DFT results

Within LDA, the (110) surface of RuTa (Cmmm) (9.0 Å thin film) is found to have an electronic DOS in a window of about ±0.2 eV centered on the Fermi energy of 0.641 states/eV per atom.
Within mBEEF, the (100) surface of La5SnTe4 (I4/m) (10.2 Å film) (remark: doubtful) is found to have an electronic DOS in a window of about ±0.2 eV centered on the Fermi energy of 0.550 states/eV per atom.
A sheet of TlGeF2Br (P21/m) (3 layers) was studied in HSE06 (remark: doubtful: the cell may not be fully relaxed), where its CBM depth below vacuum equals 3.0 eV.
Within PBEsol, a neutral copper-site vacancy (next to 4 Ag and 7 Cu) in Cu7Ag2 (C2/m) (27-site supercell) is found to have an electronic DOS in a window of about ±0.4 eV centered on the Fermi energy of 0.300 states/eV per atom.
The (11-20) surface of Li4NaNBr2 (R-3m) (3.8 Å thin film) was studied in PBEsol, where its CBM depth below vacuum equals 2.1 eV.
The (100) surface of stishovite (SiO2) (P42/mnm) (4.2 Å film) was studied in PBEsol, where its surface energy equals 1.2 J/m². When SiO2 (amorphous) is measured, the mean surface energy is 0.27 J/m² (surface enthalpy).
Within HISS, the (100) surface of Pd2Ca3 (P4/mbm) (15.4 Å thin film) (remark: doubtful: it includes the strain energy of another functional's geometry) is found to have a surface energy of 0.8 J/m².
Within r2SCAN+SOC, the (101) surface of CuHfGe2 (P4/nmm) (10.4 Å thin film) is found to have a calculated band gap of 0.0 eV. Experimentally, bulk CuHfGe2 (P4/nmm) has a band gap of 0 eV (a metal, no gap).